r2SCAN+rVV10 run on KNaSe (Pnma) finished: volume per atom = 27.4 Å³/atom [lab value: volume = 28.00 Å³/atom (diffraction)]
PBEsol with the coupling to phonons run on TaVOs (P3m1, #156) finished: γ = 3.90 mJ/(mol K²)
r2SCAN+D4 run on I-Cu2WS4 finished: minimum energy spacing between the highest and second-highest valence bands near the band edge = 0.01 eV, m_h* along the lightest direction = 1.13 mₑ, m_h* along the heaviest direction = 2.07 mₑ, splitting between the top two valence bands at the VBM = 0.06 eV, avg. intralayer electron eff. mass = 1.05 mₑ
r²SCAN run on YP2O6F (I2_12_12_1, #24) finished: magnetic moment = 0.00 μB/atom
r2SCAN+rVV10 run on CuZnAs (F-43m) finished: crystallographic density D_x = 6.89 g/cm^3, formation energy ΔE_cp relative to the most competing phases = 117 meV per atom, cohesive energy = 2.99 eV per atom
HSE run on InPS4 (I-4, #82) finished: calculated direct gap E_g^dir = 3.49 eV [lab value: band gap = 3.44 eV]
r2SCAN+rVV10 run on AgAuBr4 (I4/mcm, #140) finished: crystallographic density D_x = 6.41 g/cm^3, formation energy ΔE_cp relative to the most competing phases = 61 meV per atom, cohesive energy = 2.38 eV per atom
G0W0 with spin-orbit coupling run on Zn2SeCl2 (I-4m2, #119) finished: calculated band gap = 4.30 eV